compound & space group & case & experimental value & method & remark & result \\
\hline
YAlGeO$_{5}$ & Pbam, no. 55 & shear strain of +1.12% between the [100] and [001] directions & - & LAK & - & calculated band gap 5.04 eV \\
LiZn2AlO4 & I-42m & - & - & PBEsol & - & volume 10.9 Å³ per atom \\
ZrNb$_{6}$Au & Amm2, no. 38 & - & - & r²SCAN & - & density of states within about 0.2 eV of the Fermi level 0.844 states/eV per atom \\
GaB$_{2}$NSb$_{2}$ & P3m1, no. 156 & - & - & MS2 & - & density of states within about 0.2 eV of the Fermi level 0.080 states/eV per atom \\
Y2ScInN4 & Fmmm & - & - & r²SCAN & doubtful & hole mass (harmonic mean over directions) 0.445 m_e \\
C$_{2}$F$_{6}$Zn & P2$_{1}$/c, no. 14 & P = 2 GPa & - & M06-SX & - & calculated band gap 6.47 eV \\
ordered MgS$_{0.125}$Se$_{0.875}$ & P3m1, no. 156 & - & - & PBEsol & - & mean electron mass 0.20 electron masses \\
Pt$_{2}$Co$_{3}$In$_{3}$ & P$\bar{6}$2m, no. 189 & - & - & optPBE-vdW & - & net moment 0.48 μB per atom \\
La$_{2}$NiSnO$_{6}$ & P4/mmm, no. 123 & P = 6 GPa & - & LAK & - & largest spin moment on one atom 1.698 μB \\
TiIrGa & P6$_{3}$/mmc, no. 194 & - & - & LDA & - & density of states within about 0.2 eV of the Fermi level 0.602 states/eV per atom \\
C$_{6}$HF$_{2}$N$_{3}$O$_{6}$ & C2, no. 5 & - & - & LDA & doubtful: it includes the strain energy of another functional's geometry & energy of formation -0.43 eV per atom \\
SbSeI & P6$_{3}$mc, no. 186 & - & SbSeI (Pnma): highest zone-centre phonon 207 cm⁻¹ (film, Raman) & rev-vdW-DF2 & without LO-TO splitting & top optical phonon 198 cm⁻¹ \\
USbSe & P4/nmm, no. 129 & - & - & r²SCAN & - & calculated band gap 0.00 eV \\
Ba4AsI5 & Immm & - & - & PBEsol & - & calculated band gap 1.36 eV \\
Gd$_{6}$Cu$_{2}$ZnAg$_{3}$ & I4mm, no. 107 & - & - & HSE06 & - & volume 23.9 Å³ per atom \\
BiNiO$_{3}$ & Pm$\bar{3}$m, no. 221 & - & - & SevenNet-l3i5 (machine-learned potential) & - & shear modulus (Hill average) 71.07 GPa; Young's modulus (Hill average) 187.9 GPa; energy relative to the R-3c structure 147.8 meV/atom; Poisson's ratio (Hill average) 0.322; longitudinal speed of sound in a polycrystal 5.331 km/s; transverse speed of sound in a polycrystal 2.732 km/s \\
CoIrF6 & P3 & - & - & PBEsol & - & density 6.455 g/cm³; mean distance to the nearest neighbour 1.930 Å; lattice constant a 4.912 Å; lattice constant c 13.49 Å \\
dimorphite (As$_{4}$S$_{3}$) & - & under biaxial strain of +1% in the (001) plane & - & HSE06+D3 & - & calculated band gap 3.00 eV \\
CoZrF$_{6}$ & I4/m, no. 87 & - & - & r²SCAN & - & net moment 0.38 μB per atom \\
ordered Ta$_{0.25}$Nb$_{0.75}$N & C2/c, no. 15 & - & - & PET-OMat-S (machine-learned potential) & - & volume 10.9 Å³ per atom \\
C$_{5}$H$_{11}$NO$_{2}$ & P2$_{1}$/c, no. 14 & P = 4 GPa & - & r2SCAN+D3(BJ)-ATM & doubtful & hole mass (harmonic mean over directions) 3.313 m_e \\
Mo$_{6}$AgSe$_{8}$ Chevrel phase & - & - & band gap 0 eV (Chevrel phase, a metal, no gap) & HSE06 & - & calculated band gap 0.00 eV \\
Ca4Cu8SiGeAs6 & I-42m & - & - & PBEsol & - & density of states within about 0.4 eV of the Fermi level 0.273 states/eV per atom \\
Lu5HfN6 & C2/m & - & - & PET-OMat-S (machine-learned potential) & - & bulk modulus 192 GPa \\
MnAl & P4/mmm, no. 123 & magnetic ordering: UUD & - & PBEsol+SOC & - & net moment 0.29 μB per atom \\
CdGa$_{4}$P$_{4}$S & R3m, no. 160 & - & - & PET-OMAD-S (machine-learned potential) & - & energy of formation -0.43 eV per atom \\
Sr$_{3}$Mg$_{4}$Y & P4/mmm, no. 123 & - & - & HSE06 & without LO-TO splitting & top optical phonon 196 cm⁻¹ \\
Ga4SnSb2Te & Fmm2 & Fmm2 order & - & HSE06 & - & calculated band gap 0.34 eV \\
CaAuAs & P$\bar{6}$m2, no. 187 & - & - & PBEsol & - & elastic Debye temperature 223.8 K \\
PdSeBr & C2/m, no. 12 & in the unit cell of PdSBr & - & vdW-DF-cx & - & calculated smallest direct gap 0.860 eV \\
ordered CdSn$_{0.5}$Ge$_{0.5}$Sb$_{2}$ & Ama2, no. 40 & - & - & MACE-MPA-0 (machine-learned potential) & - & shear modulus (Hill average) 10.56 GPa; Young's modulus (Hill average) 29.10 GPa; Poisson's ratio (Hill average) 0.378; longitudinal speed of sound in a polycrystal 3.158 km/s; transverse speed of sound in a polycrystal 1.399 km/s; elastic Debye temperature 144.0 K \\
ordered Sr$_{2}$Zn$_{0.5}$Cd$_{0.5}$Pb$_{2}$OS$_{6}$ & P$\bar{4}$, no. 81 & - & - & r²SCAN & - & volume 26.4 Å³ per atom \\